B2 TiZn by LDA → volume 14 Å³ per atom
trigonal Pb3SiS (space group P3m1), at 2 gigapascals by r2SCAN → volume 28 Å³ per atom
Li3Te4TaO12 (space group P1), -0.75% biaxial strain in the (001) plane by SevenNet-0 (machine-learned potential) → volume 15 Å³ per atom
tetragonal Ba2ZrHfO6 (space group P4/mmm) by PBE → volume 15 Å³ per atom
SrSnS3 (space group Amm2), at 3 GPa by PET-OMat-S (machine-learned potential) → volume 24 Å³ per atom
PdSe2 (space group Pa-3), -0.75% biaxial strain in the (110) plane by PBEsol → volume 20 Å³ per atom; vs observed: unstrained PdSe2 (Pbca): volume 21.20 Å³/atom (diffraction)
orthorhombic TaNb2N3 (space group Immm) by optB88-vdW → volume 11 Å³ per atom
orthorhombic ScPb2TaO6 (space group Amm2) by r2SCAN → volume 14 Å³ per atom
rhombohedral ordered SnS0.5Se0.5 (space group R-3m) by PBE → volume 27 Å³ per atom
Pd3Zn3Al2 (space group Pmm2), at 3 GPa by PET-OMat-S (machine-learned potential) → volume 14 Å³ per atom
tetragonal WAs (space group I4_1md) by SevenNet-0 (machine-learned potential) → volume 17 Å³ per atom
trigonal ordered SnS1.5Se0.5 (space group P3m1), biaxial ε_∥ = -3%, (11-20) plane by PET-OMat-S+D3(BJ) (machine-learned potential) → volume 22 Å³ per atom
Nd5Mn2B2C5 (space group Cmmm) by PBE → volume 16 Å³ per atom
rhombohedral Zr3Mo3Si2 (space group R32), biaxial ε_∥ = -2%, (0001) plane by PBEsol → volume 16 Å³ per atom
tetragonal Sr2ZrTiO6 (space group P4mm) by PBEsol → volume 13 Å³ per atom
tetragonal ZnIn2S4 (indium zinc sulfide) (space group I-4) by PBE → volume 25 Å³ per atom; vs observed: ZnIn2S4 (R3m): volume 22.65 Å³/atom (diffraction)